DFT results

Formula	Space group	Case	Theory	Remark	Highest phonon wavenumber at q = 0 (without LO–TO splitting) [1/cm]	expt.
LiCo2IO6	R3	-	r²SCAN	without LO-TO splitting	650	-
Mg2STe	R3m	+1.5% biaxial strain in the (0001) plane	GGA-PBEsol	without LO-TO splitting	341	-
Pb2SSe	I41/amd	at a pressure of 2 GPa	LDA	without LO-TO splitting	202	-
ZnTa2O6	P42/mnm	+3% uniaxial strain along [001], other dimensions held	r²SCAN	without LO-TO splitting	870	-
CdMgTe2	P4/mmm	-	SevenNet-l3i5 (machine-learned potential)	without LO-TO splitting	143	-
η-Ti3N2	R-3m	-	GGA-PBEsol	without LO-TO splitting	567	-
HfV2TaC4	Pmm2	-	PET-OMAD-S (machine-learned potential)	without LO-TO splitting	711	-
Ga3PAsSb	Cm	in the unit cell of In3PAsSb	GGA-PBEsol	without LO-TO splitting	264	-
NaCl-type indium phosphide	-	-0.75% strain applied along the [111] axis	GGA-PBEsol	without LO-TO splitting	175	unstrained InP (zinc blende, F-43m): highest zone-centre phonon = 302 cm⁻¹ (confocal micro-Raman)
Rb2ZnSiTe4	I-42m	-	PET-OMAD-S (machine-learned potential)	without LO-TO splitting	346	-
Sc2RuIr	P4/mmm	-	LDA	without LO-TO splitting	341	-
YWN3	Pm	-	GGA-PBEsol	without LO-TO splitting	916	-
Ti3InN	Pm-3m	-	LDA	without LO-TO splitting	625	-
TiIrRhIn	I-4m2	under biaxial strain of +0.5% in the (001) plane	GGA-PBEsol	without LO-TO splitting	237	-
C2H6Zn	P21/c	at a pressure of 2 GPa	HSE06+D3	without LO-TO splitting	3146	-
Ag3VTe4	P-43m	under biaxial strain of -2% in the (110) plane	HSE	without LO-TO splitting	272	-